When Al2O3 (R-3c) is measured, the volume is 8.48 Å³/atom (diffraction).
Q: What does r2SCAN give for Al2O3 [C2/c]?
A: The average volume per atom is 9 Å3/atom.

Task: estimate the r2SCAN result for NiFr2H6 [Fm-3m].
Answer: electron density-of-states effective mass 3.1 m_0, CB effective density of states at room temperature 1.3e+20 cm⁻³, energy offset of the second conduction band from the first 1.13 eV and E(VB) − E(VB−1) 0.00 eV

Q: What does r2SCAN give for Ga2Co5V [I4/mmm]?
A: The second-order elastic constant C11 is 321 GPa, the second-order elastic constant C12 is 60.1 GPa, the second-order elastic constant C13 is 137 GPa, the second-order elastic constant C33 is 263 GPa, the second-order elastic constant C44 is 128 GPa and the second-order elastic constant C66 is 52.5 GPa.

Q: What does r2SCAN give for Al2Au2AgMgY3 [Amm2]?
A: The CIELAB lightness L* is 80, the a* is 0.00, the b* value is 3 and the CIELAB chroma C* is 3.

Task: estimate the r2SCAN result for YMnFeGe2 [I-4m2].
Answer: second-order elastic constant C11 162 GPa, second-order elastic constant C12 59.0 GPa, second-order elastic constant C13 60.7 GPa, second-order elastic constant C33 185 GPa, second-order elastic constant C44 73.2 GPa and second-order elastic constant C66 71.3 GPa

Task: estimate the r2SCAN shifted to the HSE06 gap result for Ag3Na3P2 [R-3m].
Answer: zero-frequency electronic refractive index 3.28, electronic dielectric constant 10.8, 589 nm refractive index 4.07, static electronic birefringence 0.585, optical birefringence at 589 nm 1.052 and threshold energy for direct absorption of 1 per micrometer 1.09 eV

Q: What does r2SCAN give for Zn11CuY [C2/m]?
A: The average QTAIM charge of Y is 1.62 e, the average QTAIM charge of Cu is -0.34 e and the average QTAIM charge of Zn is -0.12 e.

Task: estimate the r2SCAN result for RuNbB [Pmma].
Answer: reflectance (λ = 450 nm) 58 %, reflectance (λ = 550 nm) 57 %, reflectance (λ = 633 nm) 58 % and reflectance (λ = 650 nm) 58 %

Q: What does r2SCAN give for BiLi5Si2O8 [C2]?
A: The hole eff. mass (7° from ab-plane normal) is 1.2 m_0, the m_h* along b is 5.2 m_0 and the effective hole mass along a direction 7° from the a axis is 8.8 m_0.

Task: estimate the r2SCAN result for Zn2IrNb [Pmmn].
Answer: average volume per atom 15 Å3/atom

Task: estimate the HSE06 result for PtS2Cl8 [P21/c].
Answer: calculated energy gap 3.0 eV

Task: estimate the r2SCAN result for Y2CuAu3Si4 [P-4m2].
Answer: ε_2 at 0.5 eV excluding the intraband (Drude) term 25, ε_2 at 0.75 eV excluding the intraband (Drude) term 20, ε_2 at 1 eV excluding the intraband (Drude) term 21, ε_2 at 1.25 eV excluding the intraband (Drude) term 20, ε_2 at 1.5 eV excluding the intraband (Drude) term 18 and ε_2 at 2 eV excluding the intraband (Drude) term 27